Computed values

* O vacancy close to the SiO2/GaN interface for the two polar orientations of GaN, 1.4 Å inside the a-SiO2 layer, measured from interface 2 with the N-face (000-1) of GaN, site bonded to 2 Si atoms, with the Fermi level at the GaN VBM and the O2 molecule as the chemical-potential reference: r²SCAN (remark: one site in one model; not checked against measurements) defect formation energy in charge state +1 4.32 eV, defect formation energy in charge state 0 5.04 eV
* gas-phase reaction AuBr → Au + Br: PBE0-D3(BJ) Au-Br bond distance to the departing ligand in the reactant complex 2.335 angstrom, total Wiberg-Mayer bond index to the leaving ligand 0.91, reciprocal of the compliance constant of the bond that breaks 220 N/m, q_Bader(LG), reactant (LG = leaving group) -0.26 e, ΔE_elec for dissociation into unrelaxed fragments 265 kJ/mol
* otherwise H-covered 4H-SiC(000-1) with bilayer steps, reaction C3H8(g) → CH(CH3)2* + H* (dissociative adsorption) at two neighbouring atoms of a step's edge (bare Si and bare Si), 2.62 nm² cell: RPBE//r2SCAN+rVV10 (remark: r2SCAN+rVV10 missed its lab check on barriers; a spin crossing wasn't calculated) activation energy of the reverse reaction 2.86 eV
* amorphous Al2O3 on amorphous SiO2, Al atom (bonded to 4 O at 1.69 to 1.81 Å; 0.2 Å into the amorphous Al2O3 from the interface) in a stack: HSE06 (remark: one small model of the interface) net charge on Al from ground-state IAO population analysis 1.41 e
* first-layer C_Si antisite with one dangling bond and three C nearest neighbors close to the SiO2 interface on the polar surfaces of 4H-SiC (model 4), 0.9 Å into the 4H-SiC from interface 1, the Si face, (0001), of 4H-SiC against SiO2, total charge 0, reaction: C• + HCl → C-Cl + H: r²SCAN (remark: one path at one site in one model; only H's modes are counted; not checked against measurements) ΔZPE of the forward barrier for H -0.171 eV, ZPE correction to the forward barrier (D) -0.121 eV, ZPE(transition state) − ZPE(final state) for hydrogen -0.007 eV, ZPVE correction to the reverse reaction barrier with D -0.005 eV, change in reaction energy due to zero-point energy, for hydrogen -0.164 eV, zero-point energy correction to the reaction energy, with deuterium -0.116 eV
* the gas-phase dissociative electron attachment e⁻ + RuCpMe(CO)2 → RuCpMe(CO)⁻ + CO: B2GP-PLYP-D3(BJ)//ωB97X-D3(BJ) (remark: not checked against measurements) thermochemical threshold at 0 K 0.94 eV
* rutile TiO2 with 2 Ga for Ti and 1 O vacancy in 8 formula units, lowest arrangement found, stress-free, space group Cm, the ideal rutile cell's axes a ≤ b: LDA (remark: the same calculation in r2SCAN+rVV10 missed its lab check; functionals disagree on whether it's polar; the cell is polar, so this may be a frozen ferroelectric's response; undoped rutile TiO2 comes out much too soft) soft-mode wavenumber along a 42 1/cm, wavenumber of the soft transverse optical phonon polarised along b 42 1/cm, c-axis soft-mode frequency 143 1/cm, ratio of the soft-mode dielectric strength to the ionic permittivity along a 0.40, fractional soft-mode contribution to ε_ion along b 0.40, relative weight of the soft mode in the phonon part of the permittivity (E ∥ c) 0.14
* Si dangling bond bonded to two Si atoms and one O atom near the SiO2/strained Si0.75Ge0.25(001) interface, Si0.75Ge0.25 at the in-plane lattice constant of Si, 0.7 Å into the Si0.75Ge0.25 from interface 2, total charge -1, reaction: Si-H + H in a bond of the channel → bare Si + H2: HSE06 (remark: one path at one site in one model; the bonds that change differ from those named; this method missed its lab check) energy of the initial state relative to the neutral dangling bond alone, H2 in the gas and an electron at the conduction edge of Si0.75Ge0.25 -0.04 eV, energy of the transition state relative to the neutral dangling bond alone, H2 in the gas and an electron at the conduction edge of Si0.75Ge0.25 1.01 eV
* reaction AlH(N(CH3)3)* → AlH* + N(CH3)3* on Al-terminated γ-TiAl(110): optB88-vdW//rev-vdW-DF2 (remark: this method puts whole depositions too far uphill) reaction energy at infinite separation of the adsorbed species -0.27 eV
* non-crystalline In–Ga–Zn oxide with [In]:[Ga]:[Zn] = 2:3:1, H atom (neighbours Ga at 1.78 Å (which has 4 O), In at 1.85 Å (5 O); nearest O at 2.54 and 2.60 Å) at an O vacancy holding two H (charge 0; as two H on metals; the missing O was bonded to 1 In and 2 Ga; nearest metals Ga at 1.8 Å, In at 2.1 Å, Ga at 2.5 Å, Zn at 3.3 Å and Ga at 3.4 Å): LAK on r2SCAN geometries (remark: such values missed their lab check, which had only other elements; a learned potential made the glass) ²H QCC (C_Q) 0.064 MHz, EFG tensor asymmetry 0.24
* HfSi (Pnma), interstitial O: RPBE + defect scattering theory (remark: not checked against measurements; only the initial slope, as a whole at.% may add far less; spin-orbit coupling would change it) direction-averaged residual resistivity per atomic percent in the dilute limit 33.0 μΩ cm per at.%
* out-diffusion of nitrogen at the (111) face of rhodium, 1.8 N/nm², subsurface (≤ 2.15 Å deep) → surface, most stable site of each: rev-vdW-DF2 ZPE-uncorrected overall barrier 0.10 eV, zero-point vibrational energy (ZPVE) correction to the barrier height -0.02 eV, attempt frequency at 300 °C 8.1e+12 s⁻¹
* aluminum-doped germanium (Fd-3m) with a substitutional dopant concentration of 3.4×10²⁰ cm⁻³ (0.781 at.%), periodic charge-neutral doping, pristine r2SCAN lattice constants, SOC not included, using the L-valley conduction band edge: LAK on r2SCAN geometries (remark: not checked against measurements) Fermi level depth below the valence band maximum (undoped host, rigid-band approximation, same hole concentration) 0.209 eV, electronic density of states at EF from the undoped band structure, held rigid with the same number of valence band holes 2.6e+21 per eV per cm³
* complexation of aqueous [Zr(C3H2O4)(OH)2(H2O)3] by C3H4O4 to form [Zr(C3H2O4)2(H2O)4] with loss of H2O, ligand, in any protonation state: malonate: ωB97M-V/SMD//B3LYP-D4 with no outer waters (remark: not checked against measurements, and ωB97M-V/SMD's mean absolute error on binding constants is 8.1 log units) decadic logarithm of Keq at 25 °C 5.3, standard reaction Gibbs energy at 25 °C -30.3 kJ/mol
* atomic N overlayer on Si-terminated IrSi(011), with axes b < a < c, lateral cell area: 1.57 nm²: rev-vdW-DF2 surface work function at 0.6 adsorbates/nm² 5.00 eV, Bader net charge per adsorbed species (mean) at 0.6/nm² -1.28 e
* NO over Ir(111) partly covered by a (2×2) O adlayer of one-quarter monolayer in fcc threefold hollows, coverage 0.98 × 10¹⁴ cm⁻², molecular state: RPBE (remark: not checked against measurements) adsorbate binding energy Eb (more negative = stronger binding) -1.74 eV
* W2CoB2 (Immm, no. 71), J ∥ [1-11] on (110), single crystal, Fuchs-Sondheimer-type diffuse surfaces with p = 0: r2SCAN + a Boltzmann size-effect model (remark: not checked against measurements; its bulk resistivity comes from a calculation that missed its lab check) film resistivity ρ at t = 5 nm, T = 295 K 34.0 uOhm cm, film resistivity ρ at t = 10 nm, T = 295 K 27.4 uOhm cm, film resistivity ρ at t = 20 nm, T = 295 K 24.1 uOhm cm
* gas-phase dissociative ionization e⁻ + nPr → C3H6⁺ + H + 2 e⁻, parent molecule: propyl radical: CCSD(T)//ωB97X-D3(BJ) (remark: not checked against measurements) thermochemical threshold at 0 K 11.06 eV
* Ru2NbAl (Fm-3m, no. 225): RPBE (remark: it has a gap in HSE06, so may be no metal) a-axis length 6.2164 angstrom [experiment: a = 6.15 Å (295 K, powder X-ray diffraction)]
* initially unpassivated aluminum (110) surface with oxygen adsorbed to an areal density of 17.8 atoms/nm², A = 0.90 nm² per surface cell: r2SCAN+rVV10 (remark: a rebuilt layer, which a real surface needn't reach) avg. Bader partial charge, added O on 3 Al -1.75 e, mean O-Al bond distance for added O coordinated to 3 Al 1.842 angstrom
* bare NiAl (110) substrate, C atom (bonded to 3 H and Al; one of 2 alike) of intact adsorbed AlMe2(OiPr), adsorbed at a surface density of 1.08 × 10¹⁴ per cm²: r2SCAN on r2SCAN+rVV10 geometries ground-state Bader charge of C -0.68 e, net Bader charge of the core-ionized carbon atom, core-hole charge included -1.36 e, Bader electrons gained by the adsorbate upon core-hole creation (overestimates the charge transfer) 0.36, initial-state ΔBE(C 1s) range across like atoms (max − min) 0.07 eV
* bare RuAl (110) substrate, surface Ru atom (bonded to 6 Al and 4 Ru, and to Cl of the adsorbate; 0.2 Å above the adsorbate-free surface's top heavy atom; one of 4 alike) beside intact adsorbed NbCl5, adsorbed at a surface density of 1.00 × 10¹⁴ per cm²: r2SCAN ΔSCF on r2SCAN+rVV10 geometries (remark: its lab check passed, but had no case like this; at best metastable, as a reacted form is lower) Ru 3d5/2 binding energy shift relative to the substrate peak 0.28 eV, ΔBE_initial(Ru 3d5/2) vs. substrate peak 0.39 eV, final-state contribution to the Ru 3d5/2 core-level shift relative to the substrate peak -0.11 eV
* the gas-phase dissociative ionization e⁻ + HN3 → N2H⁺ + N + 2 e⁻, parent molecule: hydrazoic acid: r2SCAN-D4//ωB97X-D3(BJ) thermochemical threshold at 0 K 13.06 eV
* amorphous SiO2 with 4.1 OH per nm², (1,3-cyclohexadiene)(p-cymene)ruthenium adsorbed, 1.45 nm² cell: transition-state theory on ωB97M-V//r2SCAN+rVV10 (remark: not checked against measurements; one patch of a glass that a learned potential made; the slab has a lower form) kB T² d ln k_des/dT for molecular desorption at 250 °C 1.27 eV, base-10 logarithm of the rate constant for desorption of the intact molecule in s⁻¹ at 150 °C 3.8, base-10 logarithm of the rate constant for desorption of the intact molecule in s⁻¹ at 250 °C 6.8, base-10 logarithm of the rate constant for desorption of the intact molecule in s⁻¹ at 350 °C 8.7, base-10 logarithm of the rate constant for desorption of the intact molecule in s⁻¹ at 450 °C 10.1
* non-crystalline HfO2 with 6.7 surface OH groups per square nanometer, HfCl4 adsorbed on a full inhibitor layer of methanesulfonic acid (bound by MeSO3H + OH* → CH3SO3* + H2O; 4.2 per nm²), less one molecule per cell,, slab cell with a surface area of 1.19 nm²: HSE06-D3(BJ)//r2SCAN+rVV10 (remark: not checked against measurements; includes a rearrangement of the surface; one patch of a glass that a learned potential made; the reference layer relaxed to a lower form) adsorption energy for molecular (undissociated) adsorption, negative if favorable -1.33 eV
* underdense amorphous InGaZnO4 of density 4.75 g/cm³, O atom (bonded to 2 In and 2 Zn; 3.25 Å from the defect) at interstitial H (charge +1; as a hydroxyl; nearest metals Zn at 2.5 Å, In at 2.6 Å, Zn at 2.6 Å, In at 2.8 Å and In at 3.0 Å): r²SCAN (remark: such values missed their lab check; a learned potential made the glass) ¹⁷O quadrupole coupling C_Q (eQV_zz/h) 3.06 MHz, EFG tensor asymmetry 0.64
* O-vacancy defect near the interface of an amorphous SiO2 film on amorphous InGaZnO4 (model #2), 5.7 Å from interface 1 in a-SiO2, coordinated by 2 Si: HSE06 (remark: one site in one model; shallow levels aren't counted) most stable defect charge state with the Fermi energy at the amorphous InGaZnO4 valence-band edge 2 e, stable charge state at the CBM of amorphous InGaZnO4 0.00 e
* cubic GaAs, O–B complex (OAs–BGa), charge +1, atom: B with 1 O at 1.32 Å and 2 As at 2.15 Å, part of the defect: r²SCAN ground-state Bader charge of B 1.20 e
* α-Al2O3 (R-3c), interstitial Ir, net spin 0 μB at charge +3 and 1 μB at charge +2, in a metastable form at charge +2: HSE06 (remark: the same atoms are lower as another defect; the carrier changes its orbital on the way; such barriers missed their lab check, and real ones can be far lower) electron capture barrier from Marcus theory (initial charge state +3) 0.35 eV, classical hole capture barrier at charge +2 from the configuration coordinate diagram 1.22 eV, ΔEb for h⁺ capture (Marcus), initial charge state +2 1.00 eV
* clean (111) facet of Cu, reaction Hf(OtBu)4 → C16H35HfO4* + H* (by C-H scission; Hf(OtBu)4 = tetrakis(tert-butoxo)hafnium) at a full inhibitor layer of 3-hexyne (bound by hexyne → C6H9* + ½ H2; 2.7 per nm²), less one molecule per cell,, slab cell with a surface area of 1.48 nm²: r2SCAN+rVV10 (remark: the inhibitors move aside, over an unknown barrier) dTS(C–H), reacting atoms 1.75 angstrom, dTS(H–Cu), reacting atoms 1.61 angstrom, dTS(C–Cu), reacting atoms 2.20 angstrom
* N dangling bond (backed by three Ga) near the interface of Al2O3 on GaN(0001), 1.1 Å into the GaN from interface 2, the N face, (000-1), of GaN against Al2O3, total charge 0, reaction: N• + H2 → N-H + H: HISS (remark: one path at one site in one model; the start was held apart, and is no minimum; the released atom ends up bonded, not free; a doubtful saddle; no saddle lies above both ends; not checked against measurements) ETS − EIS 0.00 eV
* an isolated pair of neutral He and Ba atoms, lowest electronic state found, relative to the separate atoms: scalar-relativistic CCSD(T) (remark: not checked against measurements) interaction energy at a separation of 1.4 Å 8.860 eV, interaction energy at a separation of 1.5 Å 6.404 eV, interaction energy at a separation of 1.6 Å 4.614 eV, interaction energy at a separation of 1.8 Å 2.402 eV, interaction energy at a separation of 2 Å 1.296 eV, interaction energy at a separation of 2.2 Å 0.758 eV